With PBE, we obtain for Pt8In2Bi (P4/mmm, no. 123) a density of 16.83 g/cc, an average nearest-neighbour interatomic distance of 2.846 Å, a cell parameter a of 4.047 Å, a c-axis lattice parameter of 12.05 Å and an average nearest-neighbor distance at the 8-coordinate Bi site of 2.837 Å.
With r²SCAN, we obtain for WGeTi (C2/m) an average nearest-neighbor distance at the 10-coordinate Ti site of 2.859 Å.
With PBE, we obtain for RuCoZnSi (F-43m) (at 6 GPa) (remark: doubtful) a total DOS at the Fermi energy of 1.205 states/eV per atom.
Calculations on Pt3Cd3Ga2 (Pmm2, no. 25) (at 4 GPa) with PBEsol yield a calculated band gap Eg of 0.00 eV.
With HSE06, we obtain for K2Li8TaNbO10 (P1) a calculated band gap Eg of 5.70 eV.
With RPBE, we obtain for γ-molybdenum monocarbide (P-6m2, no. 187) (at 9 GPa) a mean atomic volume of 10.2 Å³/atom.
With LDA, we obtain for elemental iron (Fm-3m, no. 225) (remark: doubtful) a mean atomic volume of 9.7 Å³/atom. As measured, it has a volume of 11.58 Å³/atom (diffraction).
With vdW-DF, we obtain for BaPbZr2O6 (Pmm2, no. 25) (biaxial ε∥ = -1.5%, (001) plane) a mean atomic volume of 15.4 Å³/atom.
Calculations on CdMnSeTe (Cm, no. 8) with PET-OMat-S (machine-learned potential) yield an enthalpy of formation of -0.38 eV atom⁻¹.
Calculations on SiC (P63/mmc) with SCAN yield an average DOS within approximately ±0.2 eV of the Fermi level of 0.094 states/eV per atom.
Calculations on ordered In0.5Ga0.5N (P3m1, no. 156) (biaxial ε∥ = +1.5%, (0001) plane) with HSE06@PBE yield a calculated min. direct gap of 1.251 eV. Experiment gives In0.5Ga0.5N (alloy, wurtzite, P63mc) a band gap of 1.75 eV (film, 295 K, optical absorption).
Calculations on GeSiO4 (P-421m) (-1.2% biaxial strain in the (100) plane) with PBEsol yield a c-axis lattice parameter of 5.529 Å, a density of 5.299 g/cc, an average nearest-neighbour interatomic distance of 1.790 Å, a shortest Si–neighbor distance in the first coordination shell of 1.773 Å, a maximum distance from Si to its first-shell neighbors of 1.845 Å and a lattice strain perpendicular to the (100) planes of 1.318 %.
Calculations on AuCu3 (P-6m2) with PBEsol yield a cell parameter a of 2.703 Å, a c-axis lattice parameter of 8.443 Å, a density of 12.05 g/cc and an average nearest-neighbour interatomic distance of 2.557 Å.
Calculations on ZnAl2P2I2 (P1) with r²SCAN (remark: doubtful: it includes the strain energy of another functional's geometry) yield an enthalpy of formation of -0.44 eV atom⁻¹.
Calculations on Hf3RuN4 (R-3m, no. 166) with rVV10 (remark: doubtful: it includes the strain energy of another functional's geometry) yield an enthalpy of formation of -1.25 eV atom⁻¹.
Calculations on LaPdBiSb (P4/nmm) (on the lattice of LaAgBiSb) with PBE yield a lowest optical phonon frequency at Γ (imaginary shown as negative) of 34.20 cm-1.